DFT results

Calculations on tin-site aluminum in Pt3Sn (space group Cmmm) (under -1.5% of biaxial strain in the (110) plane, 1 in 8) with PBEsol yield an a of 5.581 Å, a length of lattice vector b of 5.719 Å, a unit cell dimension c of 3.946 Å, an average distance from the impurity site to the 12 nearest atoms of 2.765 Å and a change in cell volume per atom of -0.902 %.

With PBE, we obtain for neutral arsenic on the phosphorus site (next to 3 Al and 1 Ga) in ordered Ga0.25Al0.75P0.5As0.5 (space group Pm) (32-atom cell) a mean outward displacement of first-shell atoms from the defect site of 0.067 Å and a maximum host-atom displacement of 0.069 Å.

Calculations on Ca3LaSn2 (space group P-3m1) with PET-MAD-S 1.6 (machine-learned potential) yield an enthalpy of formation of -0.72 eV atom⁻¹.

With PBE, we obtain for the (001) facet of TiGeSi (space group C2/c) (10.9 Å film) a density of states within about 0.2 eV of the Fermi energy of 0.688 states/eV per atom.

In the lab, SrSi6N8 (Imm2) shows a band gap of 3.6 eV (powder, diffuse reflectance edge). Calculations on SrSi6N8 (space group Imm2) with PBE0@PBE yield a computed maximum bandgap in the neighbourhood of the Fermi energy of 5.160 eV and a computed E_LUMO − E_HOMO of 5.160 eV.

Measurements on VO2 (P21/c) find a work function of 4.81 eV. Calculations on the (100) facet of rutile VO2 (space group P42/mnm) (9.1 Å film) with LDA yield an electron work function of 6.00 eV.

Calculations on the (001) facet of Hf2ZrC3 (space group Immm) (19.5 Å film) with PBE yield a density of states within about 0.2 eV of the Fermi energy of 0.281 states/eV per atom.

Calculations on the (100) facet of TiVSi2 (space group Immm) (5.1 Å film) with RPBE yield an electron work function of 3.96 eV.

With PBEsol, we obtain for CdZnAsI (space group R3m) (remark: doubtful) an elastic modulus C44 of 4.60 GPa, a Poisson's ratio (Hill) of 0.393, a polycrystalline longitudinal sound velocity of 2.717 km/s, a S-wave velocity of the polycrystalline material of 1.140 km/s and a θD^el of 123.1 K.

With PBE, we obtain for carbon-site nitrogen (site 3 of 5) in ordered Sn0.2Si0.8C (space group P3m1) (1 in 15) (remark: doubtful) a total magnetic moment per cell of 0.121 Bohr magnetons and a maximum local spin moment of 0.005 Bohr magnetons.

With MACE-MPA-0+D3(BJ) (machine-learned potential), we obtain for the (101) facet of Ba3In2O6 (space group I4/mmm) (12.4 Å film) a γ_surf of 0.87 J/m2.

Calculations on Be3ZnSTeSe2 (space group Cm) with PW91 yield an average electron effective mass of 0.30 m_e.